DFT results

When CoRu$_5$Sc$_6$ (#71) is calculated with HISS, the DOS within ~0.4 eV of E$_F$ is 0.457 states/eV per atom.
We ran WC on InPd$_4$Sr (#216) and found that its DOS within ~0.4 eV of E$_F$ is 0.457 states/eV per atom.
We ran DFT-r2SCAN on a substitutional As impurity at the S site ($\mathrm{As_{S}}$) (site 7 of 7) in W$_2$Ta$_2$S$_7$Se (#8) (1-in-21 replacement) and found that its DOS within ~0.4 eV of E$_F$ is 0.319 states/eV per atom.
We ran DFT-PBEsol on a substitutional Br impurity at the S site ($\mathrm{Br_{S}}$) in Ag$_3$SF$_2$ (#12) (1-in-5 replacement) and found that its DOS within ~0.4 eV of E$_F$ is 0.292 states/eV per atom.
We ran vdW-DF on a substitutional Si impurity at the Al site ($\mathrm{Si_{Al}}$) (site 4 of 6) in Al$_6$AgNiRu$_2$ (#5) (1-in-18 replacement) and found that its DOS within ~0.4 eV of E$_F$ is 0.296 states/eV per atom.
When Sr substituting for Ba in BaMg5Al2 (Immm) (12.5% Sr) is calculated with rev-vdW-DF2, the DOS within ~0.4 eV of E$_F$ is 0.432 states/eV per atom.
When a substitutional I impurity at the Te site ($\mathrm{I_{Te}}$) in Y$_4$As$_3$Te (#47) (1-in-4 replacement) is calculated with r2SCAN+rVV10, the DOS within ~0.4 eV of E$_F$ is 0.257 states/eV per atom.
When Ga$_3$PdSc$_2$ (#194) is calculated with DFT-PBEsol, the DOS within ~0.4 eV of E$_F$ is 0.779 states/eV per atom, the isotropic shear modulus μ (Hill approximation) is 62.40 GPa, the E$_{Hill}$ is 157.9 GPa, the single-crystal elastic constant C11 is 186.8 GPa, the single-crystal elastic constant C12 is 72.43 GPa and the single-crystal elastic constant C13 is 69.38 GPa.
When a neutral vacancy on the C sublattice ($\mathrm{V_{C}}$) (next to 1 Mo and 3 Ti) in Mo$_2$TiSiC$_4$ (#156) (32 atoms per supercell) is calculated with DFT-r2SCAN (remark: doubtful: the cell, or its vacuum, may be too small for this result), the DOS within ~0.4 eV of E$_F$ is 0.265 states/eV per atom.
When BiPd$_3$ (#51) is calculated with DFT-r2SCAN, the DOS within ~0.4 eV of E$_F$ is 0.485 states/eV per atom.
When Al substituting for Ge in W2GeSi3 (P21/m) (1 in 4) is calculated with DFT-HSE06, the DOS within ~0.4 eV of E$_F$ is 0.177 states/eV per atom.
When MoSi2-type PdTi$_2$ is calculated with N12, the DOS within ~0.4 eV of E$_F$ is 0.875 states/eV per atom.
When Hf4SSe5Te2 (P3m1) is calculated with DFT (LDA), the DOS within ~0.4 eV of E$_F$ is 0.230 states/eV per atom.
We ran r2SCAN+D3(BJ) on a neutral Ti interstitial in Ti3InS6 (R-3) (40-atom cell) (remark: doubtful: it relaxed to a cell whose proportions differ from the given one's by over 8%) and found that its DOS within ~0.4 eV of E$_F$ is 0.481 states/eV per atom.
We ran DFT-r2SCAN on a neutral vacancy on the Se sublattice ($\mathrm{V_{Se}}$) (site 3 of 3) in La$_8$Ge$_3$Se$_5$ (#166) (32 atoms per supercell) and found that its DOS within ~0.4 eV of E$_F$ is 0.395 states/eV per atom.
When a substitutional Li impurity at the Pd site ($\mathrm{Li_{Pd}}$) (8-fold site) in Pd$_3$CaSr$_2$Sb$_4$ (#21) (1-in-9 replacement) is calculated with r2SCAN+rVV10, the DOS within ~0.4 eV of E$_F$ is 0.401 states/eV per atom.
When Zr6FeAl2 (P-62m) is calculated with DFT-r2SCAN, the DOS within ~0.4 eV of E$_F$ is 1.002 states/eV per atom.
We ran DFT-r2SCAN on a substitutional Ti impurity at the Sc site ($\mathrm{Ti_{Sc}}$) in In$_4$Sc$_4$Y$_5$ (#2) (1-in-8 replacement) and found that its DOS within ~0.4 eV of E$_F$ is 0.948 states/eV per atom.
When B2 W$_{0.5}$Mo$_{0.5}$ is calculated with DFT-PBEsol, the DOS within ~0.4 eV of E$_F$ is 0.539 states/eV per atom.
When gupeiite (triiron silicide) is calculated with DFT-r2SCAN, the DOS within ~0.4 eV of E$_F$ is 0.701 states/eV per atom, the DOS spin polarization near E$_F$ is -33.14 % and the largest local magnetic moment (spin contribution) is 2.573 Bohr magnetons. When it is measured, the ordered moment is 2.2 μB (for Fe).
We ran r2SCAN-L on a neutral vacancy on the Sc sublattice ($\mathrm{V_{Sc}}$) in Nb$_2$ScMgN$_4$ (#10) (32 atoms per supercell) and found that its DOS within ~0.4 eV of E$_F$ is 0.325 states/eV per atom.
When a neutral Mo vacancy (site 3 of 3) in NbWMo6 (P4/mmm) (32-atom cell) is calculated with OFR2, the DOS within ~0.4 eV of E$_F$ is 0.586 states/eV per atom.
We ran N12 on a neutral vacancy on the Mg sublattice ($\mathrm{V_{Mg}}$) in ordered Mg$_{0.2}$Zn$_{0.8}$ (#12) (30 atoms per supercell) and found that its DOS within ~0.4 eV of E$_F$ is 0.324 states/eV per atom.
We ran DFT-r2SCAN on La$_2$Ba$_2$Si$_3$Ge (#8) and found that its DOS within ~0.4 eV of E$_F$ is 0.650 states/eV per atom and its E$_{mix}$ (ref. BaLaSi$_2$ and BaLaGe$_2$, both Cmcm) is 3.638 meV atom⁻¹.
We ran rVV10 on a substitutional I impurity at the Se site ($\mathrm{I_{Se}}$) (site 3 of 5) in VMo$_3$Se$_7$Te (#8) (1-in-28 replacement) and found that its DOS within ~0.4 eV of E$_F$ is 0.437 states/eV per atom.
When HfTi2ZrO (P4/mmm) is calculated with AM05, the DOS within ~0.4 eV of E$_F$ is 0.928 states/eV per atom.
When Al$_2$Cu$_2$Co$_2$TiHf (#115) is calculated with optPBE-vdW, the DOS within ~0.4 eV of E$_F$ is 0.719 states/eV per atom.
When C15 TiCo2 (Fd-3m) is calculated with SOGGA11, the DOS within ~0.4 eV of E$_F$ is 1.597 states/eV per atom.
When a neutral vacancy on the Zn sublattice ($\mathrm{V_{Zn}}$) in AlZnMg$_6$ (#187) (48 atoms per supercell) is calculated with SG4, the DOS within ~0.4 eV of E$_F$ is 0.379 states/eV per atom.
When a substitutional Ta impurity at the Ti site ($\mathrm{Ta_{Ti}}$) in PdTiMg (#129) (1-in-8 replacement) is calculated with HSE12s, the DOS within ~0.4 eV of E$_F$ is 0.463 states/eV per atom.
We ran vdW-DF on a neutral vacancy on the W sublattice ($\mathrm{v_{W}}$) in WV$_4$Zr (#216) (24 atoms per supercell) and found that its DOS within ~0.4 eV of E$_F$ is 1.299 states/eV per atom.
When a neutral Ca vacancy (site 1 of 2) in Ca3MgIn12 (P4/mmm) (32-atom cell) is calculated with r2SCAN-L, the DOS within ~0.4 eV of E$_F$ is 0.505 states/eV per atom.